crystal, space group, case, method, remark, result, measured
Nb-V compound NbV, Pm-3m, -, DFT (PBEsol), -, Poisson's ratio νH in the Hill approximation 0.449, "NbV (alloy, Im-3m): Poisson's ratio = 0.381 (Hill average of constants from in-situ neutron diffraction)"
Cu, Fm-3m, "Hf substituting for Cu, 1 in 27", DFT (PBEsol), -, substitution energy E_sub 0.35 eV, -
tantalum niobium nitride (TaNb3N4), C2, "Ta(Nb)^{×} defect (site 2 of 2), 32-atom cell, from the pure elements", DFT (PBEsol), -, defect formation energy 0.00 eV, -
SnSi2Ge3, P1, "Ga(Si) defect (site 4 of 4), 1 in 12", r2SCAN meta-GGA, -, theoretical widest DOS gap near the Fermi level EF 0.210 eV; theoretical E_LUMO − E_HOMO 0.000 eV, -
CsK3Br4, Im-3m, "Cl substituting for Br, 1 in 16", RPBE, doubtful: it includes the strain energy of another functional's geometry, substitution energy E_sub -0.24 eV, -
SnSi2O6, C2, "N(O) defect (site 2 of 3), 1 in 24", r2SCANh, -, theoretical E_LUMO − E_HOMO 2.307 eV; total spin moment ms of the cell 1 Bohr magnetons; largest atomic spin magnetic moment 0.592 Bohr magnetons, -
Na-Au compound NaAu2, I41/amd, "V(Au)^{×} defect, under -0.5% of biaxial strain in the (001) plane, 24-atom cell", DFT (PBE), -, "near-Fermi-level density of states (DOS, window half-width ≈ 0.4 eV) 0.272 states/eV per atom", -
lithium niobium sulfide (LiNbS3), R3c, -, SevenNet-l3i5 (machine-learned potential), without LO-TO splitting, ω_max(Γ) 433 cm^-1, -
hcp iridium(11-20), -, 5.5 Å film, DFT-LDA, doubtful: it includes the strain energy of another functional's geometry, specific surface energy 3.72 J/m^2, -
orthorhombic tridymite (silicon(IV) oxide), C2221, "(110) slab, 8.8 Å film", DFT-LDA, -, IP 7.48 eV, SiO2 (amorphous): ionisation energy = 9.4 eV
CuPt-ordered GaAlAs2(11-20), R3m, 16.0 Å film, HSE06@PBE, -, CBM depth below vacuum 3.94 eV, -
cadmium mercury telluride (Cd2HgTe3), I-4m2, "(100) slab, 7.1 Å film", WC, -, IP 5.18 eV, -